Simulation summary

DFT-PBEsol predicts that In2Al2NAs3 (space group Amm2) (+4.5% shear strain between [100] and [001]) (remark: doubtful: the average over energy may be far from the value at the Fermi level itself, and can even change the other way) has a density of states N(E) averaged over approximately E_F ± 0.2 eV of 0.132 states/eV per atom.
DFT-PBEsol gives Zn₃CdS₃Se (space group Cm) (on the lattice of MgZn3S3Se) an average nearest-neighbor distance ⟨d_NN⟩ of 2.343 Å and a mean Cd-site bond distance (CN = 4) of 2.489 Å.
r2SCAN-L gives MoFeMn₂O₆ (space group R3) (remark: doubtful: the run may have ended in a false, metastable or unconverged electronic or spin state) a total magnetic moment per atom of 1.0 μB per atom.
mBJ predicts that GeO₂ (space group Ama2) (remark: doubtful) has a directionally averaged hole effective mass (harmonic mean) of 6.748 m_0.
hybrid DFT (HSE06) predicts that HfLa₂MgO₆ (space group R3̄) has a calculated E_gap of 6.4 eV.
DFT (r2SCAN) predicts that LiNbO3-type ZnGeO3 (space group R3c) has a volume per atom of 10 Å3/atom.
MACE-MPA-0 (machine-learned potential) predicts that V5ReRu4 (space group P4/mmm) has an elastic modulus C44 of 98.84 GPa, a ν (Hill average) of 0.359, a polycrystalline longitudinal sound velocity of 5.661 km s⁻¹, a polycrystalline transverse sound velocity of 2.656 km s⁻¹ and a Θ_D (elastic) of 372.0 K.
DFT (r2SCAN) predicts that Zn₃Co₄Mg (space group P4/mmm) has an E_f of 0.1 eV/atom.
DFT (LDA) gives KB₃S₅ (space group P1) (remark: doubtful: it includes the strain energy of another functional's geometry) an E_f of -0.7 eV/atom.
hybrid DFT (HSE06) gives SnCd₃SeTe₃ (space group R3m) (remark: doubtful: it includes the strain energy of another functional's geometry) an E_f of -0.4 eV/atom.
DFT-PBEsol gives BiAlPb₂O₆ (space group Fm3̄m) (remark: doubtful) a directionally averaged hole effective mass (harmonic mean) of 1.362 m_0.
PET-OMat-S (machine-learned potential) gives Ga₅InAg (space group P4/mmm) (remark: doubtful: it relaxed to a cell whose proportions differ from the given one's by over 8%) a lowest Γ-point phonon frequency excluding acoustic modes (imaginary reported as negative) of 28.60 cm-1.
AM05 gives VOF₂ (space group C2/c) a calculated E_gap of 0.0 eV.
SevenNet-0 (machine-learned potential) predicts that a freestanding sheet of BiOCl has an average in-plane Young's modulus of the sheet of 74.06 N/m.
DFT (r2SCAN) predicts that NiUSr₂O₆ (space group Fm3̄m) (remark: doubtful) has a lowest Γ-point phonon frequency excluding acoustic modes (imaginary reported as negative) of -158.2 cm-1.
r2SCAN+rVV10 gives B20-type RhGe a calculated E_gap of 0.0 eV. Experiment gives it a band gap of 0 eV (metallic, no gap).
M06-SX predicts that ZrFe2Ge (space group Fm-3m) has an average electron effective mass of 0.51 m_0.
PBEsol+SOC predicts that Cd₂Pd₅Ni (space group I4/mmm) has a total magnetic moment per atom of 0.1 μB per atom.
DFT (LDA) gives NiCoY₂ (space group P4/mmm) a volume per atom of 17 Å3/atom.
DFT-PBEsol predicts that Sn₂ZnIn₂Mg (space group Ibam) (remark: without LO-TO splitting) has a highest phonon wavenumber at q = 0 (without LO–TO splitting) of 232 cm-1.
PET-OMat-S (machine-learned potential) gives W₃CrC₂N₂ (space group P3m1) an E_f of -0.2 eV/atom.
DFT (r2SCAN) gives Ti4Si3Ge (space group P2/m) (+4.5% uniaxial strain along [100]) (remark: doubtful) a strain energy per atom of 9.783 meV atom⁻¹.
TPSSh gives C₁₆H₂₄F₄CuN₂ (space group C2) a largest single-site spin moment (m_max) of 0.734 μ_B.
rev-vdW-DF2 gives In4Al2N3Sb3 (space group P3m1) a density of states N(E) averaged over approximately E_F ± 0.4 eV of 0.366 states/eV per atom.
PET-OMAD-S (machine-learned potential) gives GaAuSc (space group C2/m) a bulk modulus B_0 of 104 GPa.
hybrid DFT (HSE06) gives SnPb₄Se₂Te₃ (space group Imm2) (+4.5% biaxial strain in the (010) plane) a first-shell Sn bond distance (max.) of 3.383 Å and a lattice strain Δd/d_0 of the (010) planes of -0.739 %.
DFT (LDA) predicts that In₅AgAuPd₅ (space group Cm) (remark: doubtful: it includes the strain energy of another functional's geometry) has an E_f of -0.3 eV/atom.
DFT-PBEsol predicts that SnPt (space group Pm3̄m) has a density of states N(E) averaged over approximately E_F ± 0.2 eV of 0.512 states/eV per atom, a ⟨v_F⟩ of 7.500 10⁵ m/s, a shear modulus (VRH average) of 4.60 GPa, a polycrystalline Young's modulus (Hill) of 13.66 GPa, a relative energy E_rel (reference: P63/mmc structure) of 357.2 meV atom⁻¹ and a ν (Hill average) of 0.484.
DFT (r2SCAN) predicts that NpBr₃ (space group P6₃/m) (+1.6% biaxial strain in the (0001) plane) has a calculated E_gap of 1.4 eV.
r2SCAN+D3(BJ) predicts that C12H24N2Te2 (space group P-1) has an average electron effective mass of 2.64 m_0.
r2SCANh predicts that InKP₂S₇ (space group C2) has a calculated E_gap of 3.2 eV.
DFT (LDA) predicts that NbGeO₄ (space group I4̄) has an E_f of -2.1 eV/atom.